GGA-PBEsol gives tetragonal MnCo$_2$Ga$_3$ in P4/mmm a computed band gap of 0.00 eV. optB88-vdW gives W3ZrS6Te2 in Imm2 (+2% uniaxial strain along [001], other dimensions held) a mean density of states in a window of roughly ±0.4 eV centred on E$_F$ of 0.409 states/eV per atom. SevenNet-0+D3(BJ) (machine-learned potential) predicts that monoclinic SrCa$_4$MgS$_6$ in C2/m has an E$_f$ of -2.17 eV/atom. SCAN+rVV10 predicts that C40 chromium disilicide (+2% uniaxial strain parallel to [11$\bar{2}$0]) has an average volume per atom of 11.7 Å³/atom. When unstrained CrSi2 (P6422) is measured, the volume is 12.02 Å³/atom (diffraction).